rhombohedral GeTe, -3% biaxial strain in the (0001) plane by r²SCAN (remark: without LO-TO splitting) → top zone-centre optical mode 178 cm^-1 [experimental value: unstrained GeTe (rhombohedral ferroelectric, R3m): highest zone-centre phonon = 127 cm⁻¹ (Raman scattering)]